DFT results

| Formula | Space group | Case | Method | Remark | Volume [Å³/atom] | experiment |
|---|---|---|---|---|---|---|
| AlIn3N5Sc | R3m, no. 160 | - | optB86b-vdW | - | 14.5 | - |
| BiN2Y2 | I4/mmm, no. 139 | - | HSE06 | - | 22.7 | - |
| AlBaIn2Mn | P4/mmm, no. 123 | - | PET-OMat-S (machine-learned potential) | - | 25.4 | - |
| Hf3Se5Te3Ti | P3m1, no. 156 | +0.8% uniaxial strain along [1-100] | rev-vdW-DF2 | - | 26.0 | - |
| B3 MgTe | - | -3% uniaxial strain along [111] | LDA | - | 32.1 | unstrained MgTe (P63mc): volume 32.42 Å³/atom (diffraction) |
| In3SSe3 | R-3m, no. 166 | - | r²SCAN | - | 26.8 | - |
| Mo3NbSe8 | P-6m2, no. 187 | - | r²SCAN+D3(BJ) | - | 20.7 | - |
| RuSeTe | P2/m, no. 10 | - | r²SCAN | - | 21.0 | - |
| Co3Ge2SiTi3 | P-62m, no. 189 | -3% uniaxial strain along [11-20] | PET-OMat-S (machine-learned potential) | - | 13.3 | - |
| YSiO | R-3m | - | MS1 | - | 17.3 | - |
| InSb | P42/mnm, no. 136 | - | PBEsol | - | 36.6 | InSb (F-43m): volume 33.85 Å³/atom (diffraction) |
| Al8Cr | I4/mmm, no. 139 | - | r²SCAN | doubtful | 15.6 | - |
| Kr | Im-3m, no. 229 | at 4 GPa | rVV10 | - | 32.1 | - |
| HgSe2Te | C2/m, no. 12 | - | vdW-DF3-opt2 | - | 27.5 | - |
| S2SeTe2Zn5 | Cm, no. 8 | - | HSE06 | - | 23.9 | - |
| AgGd2Zn | P4/mmm, no. 123 | -1% biaxial strain in the (001) plane | HSE06 | - | 24.1 | - |